First-principles data

- CFe2SnV in P4/mmm: PET-OMat-S (machine-learned potential) (remark: not the ground state; without LO-TO splitting) ω_max(Γ) 614 1/cm
- CsHgSe2Zn in Cmme: MACE-MPA-0 (machine-learned potential) (remark: without LO-TO splitting) ω_max(Γ) 190 1/cm
- NiSbU in P63/mmc: MACE-MPA-0 (machine-learned potential) (remark: without LO-TO splitting) ω_max(Γ) 147 1/cm
- CoAuAl in F-43m: EAM (force field) (remark: not the ground state; without LO-TO splitting) ω_max(Γ) 231 1/cm
- Ag2SSnTe3Zn in Cm: PET-MAD-S 1.6+D3(BJ) (machine-learned potential) (remark: without LO-TO splitting) ω_max(Γ) 284 1/cm
- H6PdRb2 in Fm-3m: PBEsol0 (remark: without LO-TO splitting) ω_max(Γ) 2020 1/cm
- Mg6Zn4CdSi in Cmmm: DFT (PBEsol) (remark: without LO-TO splitting) ω_max(Γ) 280 1/cm
- BiLiO2 in P21/m: MACE-MPA-0+D3(BJ) (machine-learned potential) (remark: without LO-TO splitting) ω_max(Γ) 628 1/cm
- Al2TeS in P4/mmm: MACE-MPA-0 (machine-learned potential) (remark: without LO-TO splitting) ω_max(Γ) 247 1/cm
- Ba4Pd in Pm-3m: HISS (remark: without LO-TO splitting) ω_max(Γ) 87 1/cm
- Ge2S3Sn in P-3m1: PET-MAD-S 1.6 (machine-learned potential) (remark: without LO-TO splitting) ω_max(Γ) 233 1/cm
- C5H4N2O2 in P21/m, at 4 GPa: PET-OMAD-S+D3(BJ) (machine-learned potential) (remark: without LO-TO splitting) ω_max(Γ) 3240 1/cm
- CoSi2Ti5 in P-4m2: DFT (PBEsol) (remark: without LO-TO splitting) ω_max(Γ) 339 1/cm
- BeS3SeZn3 in Cm: r2SCAN meta-GGA (remark: without LO-TO splitting) ω_max(Γ) 517 1/cm
- Ca2HfO4 in I4/mmm: vdW-DF3-opt2 (remark: without LO-TO splitting) ω_max(Γ) 670 1/cm
- AgAs3Ca2Ni4 in P-4m2: PET-OMat-S (machine-learned potential) (remark: without LO-TO splitting) ω_max(Γ) 264 1/cm
- β-manganese pyrovanadate in C2/m: r2SCAN meta-GGA (remark: without LO-TO splitting) ω_max(Γ) 823 1/cm
- Zr5MnRh4 in P4/mmm: DFT (PBEsol) (remark: without LO-TO splitting) ω_max(Γ) 246 1/cm
- C10H4N2S2 in P-1: PET-OMAD-S+D3(BJ) (machine-learned potential) (remark: without LO-TO splitting) ω_max(Γ) 3105 1/cm
- CsKPdSi2 in P-6m2: DFT (PBEsol) (remark: without LO-TO splitting) ω_max(Γ) 658 1/cm
- CsRb3P2F10 in Pmm2: PET-MAD-S 1.6 (machine-learned potential) (remark: without LO-TO splitting) ω_max(Γ) 703 1/cm
- AgCu4Ir2Ru in R-3m: SevenNet-0 (machine-learned potential) (remark: without LO-TO splitting) ω_max(Γ) 206 1/cm
- CIN in P4/nmm: rVV10 (remark: without LO-TO splitting) ω_max(Γ) 2140 1/cm; vs experimental value: CIN (R3m): highest zone-centre phonon 2172 cm⁻¹ (78 K, Raman)
- GaLaO6W in P312: PET-OMat-S (machine-learned potential) (remark: without LO-TO splitting) ω_max(Γ) 762 1/cm